Relaxed structures from a DFT study of interstitial F in C (Fd-3m)

They can include metastable forms, forms that only their symmetry keeps from distorting, and reference structures, such as a clean host or a free molecule. Many lattices were held, and may come from another functional.

A supercell with the defect (64 C and 1 F atoms, charge -1), relaxed in r2SCAN:
65
Lattice="0 0 7.1222 0 -7.1222 0 7.1222 0 0" pbc="T T T"
C 4.019 -6.679 0.446
C 3.984 -3.137 0.446
C 5.708 -1.422 0.396
C 2.214 -1.311 0.448
C 5.819 -4.904 0.46
C 2.305 -4.818 0.47
C 0.446 -3.105 0.451
C 0.742 -6.371 0.747
C 4.905 -4.01 1.332
C 3.113 -2.214 1.331
C 6.668 -2.214 1.314
C 4.917 -0.448 1.311
C 3.157 -5.768 1.355
C 1.357 -3.958 1.363
C 1.403 -0.4 1.408
C 6.751 -5.672 1.467
C 5.821 -6.667 2.227
C 4.032 -4.891 2.236
C 2.234 -3.084 2.239
C 5.791 -3.112 2.218
C 0.443 -1.311 2.219
C 4.01 -1.326 2.213
C 2.271 -6.661 2.276
C 0.464 -4.819 2.31
C 4.903 -5.791 3.116
C 3.12 -4.001 3.125
C 6.681 -3.986 3.14
C 1.326 -2.214 3.118
C 4.889 -2.232 3.089
C 3.115 -0.437 3.12
C 6.673 -0.448 3.113
C 1.35 -5.768 3.162
C 0.441 -6.679 4.024
C 3.969 -6.679 3.974
C 2.231 -4.891 4.037
C 5.791 -4.908 4.016
C 0.441 -3.137 3.989
C 4.001 -3.121 4.006
C 5.762 -1.358 3.962
C 2.208 -1.326 4.015
C 6.658 -2.283 4.848
C 4.812 -0.469 4.817
C 3.111 -5.791 4.908
C 6.661 -5.821 4.91
C 1.327 -4.01 4.91
C 4.892 -4.036 4.898
C 3.084 -2.232 4.894
C 1.306 -0.448 4.923
C 5.667 -6.759 5.672
C 0.39 -1.423 5.713
C 2.222 -6.667 5.826
C 0.455 -4.904 5.824
C 4.011 -4.908 5.797
C 5.769 -3.168 5.774
C 2.213 -3.112 5.796
C 3.956 -1.358 5.767
C 6.216 -0.929 6.222
C 4.905 -5.821 6.666
C 3.135 -3.986 6.686
C 6.678 -4.018 6.683
C 4.843 -2.283 6.663
C 1.309 -2.214 6.673
C 3.108 -0.448 6.679
C 1.462 -5.671 6.757
F 7.029 -6.878 7.033

A supercell with the defect (216 C and 1 F atoms, charge -1), relaxed in r2SCAN:
217
Lattice="0 0 10.6834 0 -10.6834 0 10.6834 0 0" pbc="T T T"
C 7.574 -10.249 0.434
C 5.799 -8.457 0.447
C 7.575 -6.685 0.445
C 2.227 -4.884 0.447
C 5.78 -4.904 0.441
C 9.345 -4.902 0.442
C 7.515 -3.17 0.438
C 0.435 -3.112 0.435
C 3.999 -3.108 0.444
C 9.253 -1.437 0.374
C 5.783 -1.339 0.441
C 4.021 -10.227 0.456
C 9.388 -8.463 0.459
C 2.32 -8.363 0.477
C 0.458 -6.662 0.458
C 4.034 -6.65 0.451
C 2.218 -1.3 0.453
C 0.759 -9.917 0.759
C 6.69 -9.352 1.331
C 4.918 -7.554 1.343
C 8.473 -7.573 1.337
C 3.13 -5.764 1.343
C 6.683 -5.789 1.335
C 10.241 -5.779 1.34
C 1.331 -3.994 1.332
C 4.895 -4 1.335
C 8.447 -4.013 1.328
C 3.108 -2.211 1.335
C 6.672 -2.235 1.327
C 10.228 -2.212 1.301
C 8.477 -0.454 1.3
C 4.904 -0.442 1.338
C 3.168 -9.314 1.368
C 1.371 -7.511 1.371
C 1.437 -0.376 1.437
C 10.32 -9.223 1.464
C 5.799 -10.236 2.226
C 9.389 -10.224 2.222
C 7.581 -8.46 2.223
C 4.04 -8.439 2.245
C 5.801 -6.672 2.229
C 9.357 -6.669 2.235
C 2.247 -6.641 2.246
C 0.447 -4.884 2.227
C 4.012 -4.882 2.229
C 7.571 -4.898 2.224
C 2.223 -3.103 2.222
C 5.785 -3.112 2.224
C 9.349 -3.107 2.212
C 0.453 -1.3 2.218
C 4.012 -1.327 2.232
C 7.579 -1.334 2.211
C 2.305 -10.209 2.305
C 0.478 -8.363 2.32
C 4.917 -9.341 3.128
C 8.473 -9.346 3.111
C 6.689 -7.566 3.117
C 3.133 -7.55 3.133
C 1.343 -5.764 3.13
C 4.904 -5.779 3.119
C 8.46 -5.785 3.115
C 3.117 -3.994 3.117
C 6.678 -4.005 3.111
C 10.237 -3.998 3.109
C 1.335 -2.211 3.109
C 4.897 -2.223 3.114
C 8.461 -2.222 3.103
C 6.686 -0.446 3.108
C 10.25 -0.433 3.118
C 1.367 -9.314 3.168
C 10.253 -7.52 3.163
C 3.154 -0.431 3.154
C 0.456 -10.227 4.021
C 4.028 -10.232 4.028
C 7.575 -10.238 3.998
C 5.8 -8.454 4.011
C 2.246 -8.439 4.039
C 9.357 -8.448 4.015
C 0.451 -6.65 4.033
C 4.016 -6.667 4.016
C 7.574 -6.677 4.006
C 2.229 -4.882 4.012
C 5.79 -4.893 4.005
C 9.349 -4.895 4.001
C 0.444 -3.108 3.999
C 4.006 -3.109 4.006
C 7.567 -3.117 3.995
C 2.232 -1.327 4.012
C 5.788 -1.335 3.999
C 9.351 -1.332 3.998
C 3.128 -9.341 4.917
C 6.682 -9.348 4.894
C 10.24 -9.344 4.905
C 1.342 -7.554 4.918
C 4.903 -7.564 4.904
C 8.46 -7.568 4.899
C 3.119 -5.779 4.904
C 6.678 -5.789 4.895
C 10.241 -5.781 4.902
C 1.334 -4 4.895
C 4.894 -4.004 4.894
C 8.455 -4.012 4.884
C 3.114 -2.223 4.898
C 6.671 -2.228 4.883
C 10.236 -2.227 4.887
C 1.338 -0.442 4.904
C 4.898 -0.442 4.899
C 8.456 -0.447 4.887
C 2.226 -10.236 5.799
C 5.777 -10.242 5.777
C 9.344 -10.241 5.782
C 0.447 -8.457 5.799
C 4.011 -8.454 5.8
C 7.57 -8.459 5.784
C 2.229 -6.672 5.8
C 5.79 -6.678 5.789
C 9.349 -6.683 5.789
C 0.441 -4.904 5.78
C 4.006 -4.893 5.79
C 7.565 -4.903 5.78
C 2.224 -3.112 5.785
C 5.78 -3.118 5.78
C 9.34 -3.13 5.766
C 0.441 -1.339 5.783
C 3.999 -1.335 5.787
C 7.553 -1.343 5.765
C 10.235 -4.034 6.65
C 8.44 -2.244 6.64
C 6.646 -0.449 6.646
C 1.331 -9.352 6.69
C 8.447 -9.356 6.67
C 4.894 -9.348 6.682
C 3.117 -7.566 6.689
C 6.678 -7.572 6.678
C 10.237 -7.575 6.686
C 1.335 -5.789 6.683
C 4.894 -5.789 6.679
C 8.455 -5.8 6.672
C 3.11 -4.005 6.678
C 6.668 -4.015 6.668
C 1.327 -2.235 6.672
C 4.883 -2.228 6.671
C 10.224 -0.459 6.665
C 3.107 -0.446 6.686
C 7.511 -10.245 7.511
C 0.438 -3.17 7.515
C 9.313 -1.37 7.51
C 0.434 -10.249 7.574
C 3.999 -10.238 7.575
C 2.223 -8.46 7.581
C 5.785 -8.459 7.57
C 9.349 -8.473 7.577
C 0.445 -6.685 7.575
C 4.006 -6.677 7.574
C 7.567 -6.688 7.567
C 2.224 -4.898 7.57
C 5.781 -4.903 7.565
C 9.341 -4.918 7.554
C 3.995 -3.117 7.566
C 7.551 -3.133 7.551
C 2.211 -1.334 7.578
C 5.765 -1.343 7.553
C 6.67 -9.356 8.447
C 1.327 -4.013 8.448
C 8.441 -4.043 8.441
C 10.208 -2.304 8.382
C 6.64 -2.244 8.44
C 8.368 -0.476 8.369
C 10.225 -9.386 8.472
C 3.11 -9.346 8.473
C 1.336 -7.573 8.473
C 4.898 -7.568 8.46
C 8.461 -7.581 8.461
C 3.115 -5.785 8.46
C 6.672 -5.8 8.455
C 10.237 -5.797 8.457
C 4.883 -4.012 8.455
C 3.103 -2.222 8.461
C 1.299 -0.454 8.477
C 4.887 -0.447 8.456
C 9.236 -10.323 9.236
C 5.783 -10.241 9.344
C 7.577 -8.473 9.349
C 5.789 -6.683 9.349
C 0.443 -4.902 9.345
C 4.001 -4.895 9.349
C 7.554 -4.918 9.341
C 9.316 -3.176 9.315
C 2.212 -3.107 9.349
C 5.766 -3.13 9.34
C 0.375 -1.437 9.253
C 7.51 -1.37 9.313
C 2.222 -10.224 9.388
C 0.459 -8.463 9.388
C 4.015 -8.448 9.356
C 2.235 -6.669 9.357
C 9.352 -6.687 9.352
C 3.998 -1.332 9.351
C 9.759 -0.938 9.76
C 8.471 -9.386 10.225
C 4.904 -9.344 10.241
C 6.686 -7.575 10.237
C 1.34 -5.779 10.241
C 4.902 -5.781 10.241
C 8.457 -5.797 10.237
C 3.109 -3.998 10.237
C 6.649 -4.034 10.235
C 10.225 -4.02 10.225
C 8.382 -2.304 10.208
C 1.301 -2.212 10.228
C 4.887 -2.227 10.236
C 6.665 -0.459 10.224
C 3.118 -0.433 10.25
C 1.464 -9.223 10.32
C 10.251 -7.566 10.252
C 3.163 -7.52 10.253
F 10.655 -10.555 10.655

A supercell with the defect (64 C and 1 F atoms, charge -1), relaxed in HSE06 with r2SCAN's correction to the forces for the k-mesh:
65
Lattice="0 0 7.0868 0 -7.0868 0 7.0868 0 0" pbc="T T T"
C 4.003 -6.647 0.442
C 0.448 -3.091 0.446
C 3.969 -3.122 0.442
C 5.683 -1.416 0.395
C 2.207 -1.305 0.444
C 5.795 -4.882 0.455
C 2.298 -4.795 0.467
C 0.738 -6.344 0.736
C 3.143 -5.739 1.347
C 4.883 -3.989 1.324
C 3.101 -2.203 1.323
C 6.638 -2.202 1.307
C 4.896 -0.445 1.305
C 1.353 -3.94 1.355
C 1.399 -0.399 1.401
C 6.719 -5.643 1.46
C 5.795 -6.634 2.214
C 4.016 -4.867 2.223
C 2.227 -3.07 2.226
C 5.766 -3.098 2.204
C 0.445 -1.305 2.205
C 3.994 -1.32 2.2
C 2.264 -6.627 2.262
C 0.469 -4.795 2.296
C 4.882 -5.762 3.1
C 1.346 -5.739 3.144
C 3.107 -3.981 3.109
C 6.649 -3.966 3.124
C 1.322 -2.203 3.103
C 4.866 -2.221 3.073
C 3.102 -0.435 3.103
C 6.643 -0.445 3.098
C 5.737 -1.353 3.94
C 0.444 -6.647 4.001
C 3.953 -6.647 3.952
C 2.225 -4.867 4.014
C 5.767 -4.885 3.993
C 0.444 -3.122 3.967
C 3.986 -3.106 3.984
C 2.201 -1.32 3.992
C 6.626 -2.27 4.824
C 4.791 -0.469 4.793
C 3.099 -5.762 4.883
C 6.631 -5.791 4.887
C 1.323 -3.989 4.885
C 4.87 -4.015 4.872
C 3.071 -2.221 4.868
C 1.303 -0.445 4.898
C 5.644 -6.722 5.642
C 5.745 -3.153 5.743
C 0.396 -1.416 5.682
C 3.942 -1.353 5.736
C 2.215 -6.634 5.794
C 0.457 -4.882 5.793
C 3.995 -4.885 5.765
C 2.206 -3.098 5.765
C 6.178 -0.932 6.179
C 4.885 -5.791 6.633
C 6.648 -3.997 6.649
C 4.822 -2.27 6.628
C 1.306 -2.202 6.639
C 3.096 -0.445 6.645
C 1.458 -5.643 6.72
C 3.122 -3.966 6.651
F 7 -6.846 7

A supercell with the defect (64 C and 1 F atoms, charge -1), relaxed in PBEsol with r2SCAN's correction to the forces for the k-mesh:
65
Lattice="0 0 7.1099 0 -7.1099 0 7.1099 0 0" pbc="T T T"
C 4.013 -6.669 0.445
C 0.448 -3.104 0.448
C 3.985 -3.131 0.446
C 5.705 -1.416 0.406
C 2.213 -1.313 0.445
C 5.811 -4.902 0.456
C 2.309 -4.806 0.467
C 0.755 -6.356 0.753
C 4.898 -4.005 1.329
C 3.11 -2.212 1.329
C 6.658 -2.213 1.317
C 4.908 -0.446 1.314
C 3.15 -5.758 1.352
C 1.357 -3.954 1.359
C 1.396 -0.41 1.403
C 6.734 -5.672 1.458
C 5.811 -6.658 2.22
C 4.027 -4.885 2.231
C 2.234 -3.082 2.234
C 5.784 -3.111 2.213
C 0.446 -1.316 2.216
C 4.005 -1.326 2.209
C 2.267 -6.653 2.268
C 0.468 -4.817 2.299
C 4.896 -5.781 3.11
C 3.116 -3.996 3.119
C 6.67 -3.981 3.133
C 1.325 -2.212 3.114
C 4.881 -2.23 3.085
C 3.109 -0.44 3.115
C 6.664 -0.449 3.11
C 1.347 -5.761 3.153
C 0.443 -6.67 4.014
C 3.965 -6.668 3.965
C 2.23 -4.885 4.025
C 5.785 -4.901 4.005
C 0.446 -3.134 3.979
C 3.998 -3.117 3.998
C 5.756 -1.358 3.957
C 2.208 -1.325 4.007
C 6.649 -2.283 4.836
C 4.803 -0.469 4.807
C 3.107 -5.781 4.898
C 6.65 -5.807 4.899
C 1.327 -4.003 4.899
C 4.885 -4.026 4.888
C 3.083 -2.228 4.886
C 1.306 -0.448 4.915
C 5.654 -6.742 5.657
C 0.395 -1.426 5.701
C 2.222 -6.655 5.814
C 0.461 -4.894 5.808
C 4.007 -4.899 5.784
C 5.765 -3.16 5.763
C 2.214 -3.109 5.783
C 3.956 -1.355 5.758
C 6.223 -0.91 6.235
C 4.896 -5.808 6.654
C 1.469 -5.653 6.742
C 3.135 -3.974 6.671
C 6.67 -4.011 6.671
C 4.841 -2.274 6.654
C 1.31 -2.212 6.66
C 3.104 -0.447 6.668
F 7.047 -6.838 6.957
